Simulation summary

Nb2SnBaO6 [P4/mmm], -3% (001) biaxial strain by LAK → density of electronic states g(E) within roughly 0.2 eV on either side of the Fermi level 0.290 states/eV per atom
boron nitride [Fmm2] by r2SCAN+rVV10 → energy relative to the P-6m2 phase 2.48 meV atom⁻¹
GaBAs2 [R3m], at 12 GPa by DFT-PBE → cell length a 3.581 Å, c-axis lattice parameter 18.14 Å, volumetric mass density 5.696 g/cm3, average nearest-neighbour interatomic distance 2.129 Å, minimum first-shell distance around B 2.025 Å, longest B–neighbour distance in the first coordination sphere 2.154 Å
PtTaSe4 [C2/c], [010] axis strained uniaxially by -0.75% by optB88-vdW (remark: doubtful) → density of electronic states g(E) within roughly 0.4 eV on either side of the Fermi level 0.503 states/eV per atom
CuRu2Ti [P4/mmm] by DFT-PBEsol → density of electronic states g(E) within roughly 0.2 eV on either side of the Fermi level 1.145 states/eV per atom, mean magnitude of the group velocity on the Fermi surface 3.284 10⁵ m/s
Hf2SrBaO6 [Imm2], pressurized to 5 GPa by PET-OMAD-S (machine-learned potential) → mean atomic volume 13.5 Å³/atom
BaSr2Co3O6 [C2] by DFT-HSE06 → magnetic moment 0.75 μB/atom
InGaAlN3 [P3m1] by HSE06@PBE → calculated bandgap 1.61 eV
alpha-tin monoxide [P4/nmm] by r2SCAN+rVV10 → mean atomic volume 17.2 Å³/atom [measured: volume 17.48 Å³/atom (diffraction)]
PbGeO4 [Cmmm] by DFT-PBE → formation energy per atom -1.13 eV atom⁻¹
SnTiBa2O6 [Pmm2] by DFT-PBE → cell length a 4.101 Å, lattice constant b 8.153 Å, c-axis lattice parameter 4.179 Å, volumetric mass density 6.384 g/cm3, average nearest-neighbour interatomic distance 2.153 Å
Pb6SeTe5 [C2/m] by DFT-PBEsol (remark: doubtful: it includes the strain energy of another functional's geometry) → formation energy per atom -0.38 eV atom⁻¹
CuBiSeO [P4/nmm], +1.6% [100] uniaxial strain, lateral dimensions fixed by DFT-PBE → strain energy 1.214 meV atom⁻¹
Heusler Co2FeGe by DFT-r2SCAN → mean magnitude of the group velocity on the Fermi surface 9.778 10⁵ m/s, largest on-site spin moment 3.103 Bohr magnetons
NbFeCa2O6 [P4/mmm] by MACE-MPA-0 (machine-learned potential) → mean atomic volume 12.7 Å³/atom
wurtzite indium phosphide [P6_3mc] by DFT-PBEsol → formation energy per atom -0.22 eV atom⁻¹ [measured: InP (F-43m): formation enthalpy -75 kJ/mol (298 K, thermochemical tables)]